Simulation summary

LiInS2 (R3m)
functional: PET-OMat-S (machine-learned potential)
K_0: 32 GPa

tetragonal Ta2TiVN4 (P4mm)
functional: MACE-MPA-0 (machine-learned potential)
K_0: 297 GPa

trigonal Cu3In2 (P-3m1)
functional: MACE-MPA-0 (machine-learned potential)
K_0: 80 GPa

cubic BeO (beryllium oxide) (F-43m)
functional: AFQMC
K_0: 225 GPa
observed: BeO (P63mc): bulk modulus 224.4 GPa

cubic BaSrAuBi (F-43m)
functional: LDA
K_0: 42 GPa

orthorhombic NbIr5 (Cmmm)
functional: MACE-MPA-0 (machine-learned potential)
K_0: 360 GPa

tetragonal CaCuCN (P4/nmm)
functional: GGA-PBEsol
K_0: 134 GPa

monoclinic ordered NbW0.5Mo0.5C2 (Cm)
functional: PET-OMat-S (machine-learned potential)
K_0: 311 GPa